Within DFT (PBEsol), MgAuCd (F-43m, #216) is found to have a total magnetic moment per atom of 0.00 Bohr magnetons per atom.
Y7MnSc4N12 (Cm, #8) was studied in r2SCANh, where its largest site-resolved magnetic moment equals 3.67 μ_B, its μ_0M equals 0.00 T and its energetic preference for ferromagnetism over the lowest-lying alternative ordering equals -6 meV per magnetic atom.
Ta5NbC6 (C2/m, #12) was studied in DFT (r2SCAN), where its bulk modulus B_0 equals 335 GPa.
Within r2SCAN+rVV10, In2Se3 (C2, #5) is found to have a volume per atom of 26.0 A^3/atom. In the lab, In2Se3 (R-3m) shows a volume of 27.85 Å³/atom (diffraction).
Within DFT (r2SCAN), Sc4HfN5 (I4/m, #87) is found to have a mass density of 6.26 g/cc, a decomposition energy (negative if stable) of -1 meV per atom, a cohesive energy per atom of 6.84 eV per atom and a DOS at E_F of 0.14 per eV per atom.
Within DFT (r2SCAN), Mo2B (P6_3/mmc, #194) is found to have a volume per atom of 13.0 A^3/atom. Experimentally, Mo2B (I4/mcm) has a volume of 12.15 Å³/atom (diffraction).
Within DFT (r2SCAN), Cs2Ni3C14Bi4 (P6/m, #175) is found to have a formation energy from the elements of -0.01 eV per atom.
Lu2NiSb2 (I-42d, #122) was studied in r2SCAN+rVV10, where its total magnetic moment per atom equals 0.00 Bohr magnetons per atom.